We ran PBEsol on trigonal Ca₂AsCl in P3m1 (biaxially strained by +1.5% in the (0001) plane) and found that its volume is 29.7 Å³ per atom.
We ran PBE on trigonal Al₂Nb₃W₃C₄ in P3m1 and found that its volume is 13.0 Å³ per atom.
We ran r2SCAN on ε-TiH2 in I4/mmm and found that its volume is 7.1 Å³ per atom. When TiH2 (I4/mmm) is measured, the volume is 7.25 Å³/atom (diffraction).
When hexagonal Al₅W in P6₃22 is calculated with PET-OMat-S (machine-learned potential), the volume is 15.4 Å³ per atom.
When rhombohedral Ag₂HN in R3m is calculated with PBE+D3(BJ), the volume is 13.1 Å³ per atom.
When monoclinic AlGaY₆N₈ in C2/m is calculated with r2SCAN, the volume is 13.2 Å³ per atom.
We ran SevenNet-l3i5 (machine-learned potential) on Ta2Nb2CN3 in P-6m2 (+0.8% biaxial strain in the (0001) plane) and found that its volume is 11.2 Å³ per atom.
We ran PBEsol on ω-Ti and found that its volume is 16.5 Å³ per atom. When Ti (P63/mmc) is measured, the volume is 17.66 Å³/atom (diffraction).
We ran PBE on hexagonal Ni₃Ir₃GeSi₂ in P-6 (biaxially strained by -2.25% in the (0001) plane) and found that its volume is 12.6 Å³ per atom.
We ran PBE on Pd6GeBi in R-3m (+1.5% biaxial strain in the (0001) plane) and found that its volume is 16.9 Å³ per atom.
We ran PBE on cubic ZnMg₃O₄ in Pm-3m (biaxially strained by -1% in the (001) plane) and found that its volume is 9.6 Å³ per atom.
We ran PET-OMat-S (machine-learned potential) on trigonal PdCo₂Si₆ in P-3m1 and found that its volume is 13.9 Å³ per atom.
When monoclinic SiGe₅N₈ in Pm (uniaxial strain ε = +2.4% along [010]) is calculated with PBE, the volume is 12.5 Å³ per atom.
We ran PBEsol on tetragonal TiHfO₄ in P4/nbm (biaxially strained by -2.4% in the (001) plane) and found that its volume is 9.9 Å³ per atom.
When monoclinic Ga₆P₂As₃Sb in Cm is calculated with PBEsol, the volume is 22.7 Å³ per atom.
When cubic ZnTe in F-43m is calculated with PBE+D3, the volume is 29.6 Å³ per atom. As measured, it has a volume of 28.08 Å³/atom (diffraction).